Calculated properties

Experiment gives BaO (cubic, Fm-3m) a band gap of 3.8 eV (300 K). We ran an optimally tuned hybrid with spin-orbit coupling on orthorhombic BaO (barium oxide) (Amm2) and found that its theoretical band gap is 2.87 eV.
When tetragonal Zn<sub>4</sub>O<sub>2</sub>NF (I-4) is calculated with AFQMC on cohesion (against r2SCAN), the AFQMC correction to the cohesive energy is -0.03 eV/atom.
When AlGe2MoN5 (Imm2) is calculated with r²SCAN, the atomic volume is 10.9 Å³ per atom.
When tetragonal CrRu<sub>4</sub>Ga<sub>2</sub>Al (I4/mmm) (double counting: fixed, kelvin: 600) is calculated with PBEsol+DMFT at 600 K with a fixed double counting, the proportion of states on the magnetic ions at the poorer edge of the DMFT band gap, defined as 0 if the gap is absent or set by a broad band is 0.00 %.
We ran r²SCAN on trigonal LaIr<sub>2</sub>O<sub>6</sub> (P-31m) and found that its spin-spiral stabilization energy relative to the most stable collinear configuration is 0.0 meV per magnetic atom, its relative reduction in the energy cost of a spin twist due to competing magnetic couplings is 0.00 %, its spin-spiral turn angle between the closest neighbors that turn, measured from collinear alignment is 0.00 ° and its magnitude of the spin-spiral wave vector q is 0 ° per nm.
When orthorhombic RbTiCdAs<sub>2</sub> (Cccm) is calculated with r²SCAN, the magnetic moment is 0.00 μB per atom.
Measurements on LaCoO3 (Pm-3m) find a volume of 11.15 Å³/atom (diffraction). We ran r2SCANh on LaCoO3 (P-1) and found that its atomic volume is 11.3 Å³ per atom.
We ran r²SCAN on triclinic Zn<sub>4</sub>CO (P1) and found that its ρ is 5.84 g/cc, its E<sub>compound</sub> − E<sub>competing</sub> phases is 86 meV per atom, its cohesive energy per atom is 3.18 eV/atom and its Fermi-level density of states is 0.15 per eV per atom.
We ran r2SCAN+U on triclinic Na<sub>9</sub>Tl<sub>3</sub>NiCo<sub>7</sub>W<sub>6</sub>O<sub>32</sub> (P1) and found that its highest magnetic moment on any atom is 2.46 μ_B, its μ_0M_s is 0.00 T and its energy advantage of parallel spin alignment over the best alternative arrangement is -68 meV per magnetic atom.
We ran r²SCAN on BaCrHfO6 (P-1) and found that its ρ is 6.07 g/cc and its E<sub>compound</sub> − E<sub>competing</sub> phases is 64 meV per atom.
When Zr3MoN5 (P21/m) is calculated with r²SCAN, the ρ is 6.44 g/cc, the E<sub>compound</sub> − E<sub>competing</sub> phases is 5 meV per atom and the cohesive energy per atom is 6.71 eV/atom.
When moganite-type AlPO4 (P2/c) is calculated with HSE06, the theoretical lowest direct bandgap is 7.76 eV.
We ran r²SCAN on ZnWN2 (P3m1) and found that its theoretical band gap is 0.13 eV.
We ran r²SCAN on orthorhombic Co<sub>3</sub>ZnGa<sub>3</sub> (Pmc2<sub>1</sub>) and found that its magnetic moment is 0.00 μB per atom.
We ran r2SCAN+rVV10 on trigonal IrSe<sub>2</sub> (iridium diselenide) (P-3m1) (spin polarization neglected) and found that its theoretical lowest direct bandgap is 1.15 eV.
We ran r²SCAN on Co3Rh5 (P-6m2) (no spin) and found that its atomic volume is 12.5 Å³ per atom.
We ran r²SCAN on hexagonal AlGe<sub>3</sub>MoN<sub>5</sub> (P6<sub>3</sub>mc) and found that its ρ is 5.53 g/cc, its E<sub>compound</sub> − E<sub>competing</sub> phases is 156 meV per atom, its cohesive energy per atom is 4.86 eV/atom and its Fermi-level density of states is 0.24 per eV per atom.
When tetragonal Ca<sub>4</sub>C<sub>3</sub> (I-4m2) is calculated with r²SCAN, the atomic volume is 25.2 Å³ per atom.
When rhombohedral Al<sub>2</sub>SnAs<sub>2</sub> (R3m) is calculated with r2SCAN+rVV10, the formation energy is -0.38 eV/atom.
When rhombohedral Sr<sub>2</sub>AsI (R-3m) is calculated with r²SCAN, the formation energy is -1.70 eV/atom.
When the (100) face of cubic Fe<sub>4</sub>AlGeO<sub>8</sub> (P2<sub>1</sub>3) is calculated with r²SCAN, the γ<sub>surf</sub> is 1.06 J/m^2.
We ran r²SCAN on cubic MnCo (Pm-3m) and found that its ρ is 8.25 g/cc, its cohesive energy per atom is 4.10 eV/atom and its Fermi-level density of states is 0.742 per eV per atom.
When trigonal Au<sub>2</sub>Sc<sub>2</sub>SnS<sub>4</sub> (P3m1) is calculated with r2SCAN+rVV10, the magnetic moment is 0.00 μB per atom.
When orthorhombic Ca<sub>2</sub>NiPdNH (Pmmm) is calculated with r²SCAN, the E<sub>compound</sub> − E<sub>competing</sub> phases is 39 meV per atom.